Calculated properties

CdSe$_4$Zn$_3$ (R3m), (11$\bar{2}$0) plane strained biaxially by -2.4%; r2SCAN+D3(BJ); calculated bandgap energy 1.44 eV; vs measured: CdSe4Zn3 (alloy, F-43m): band gap = 2.46 eV (film, 15 K, photoluminescence)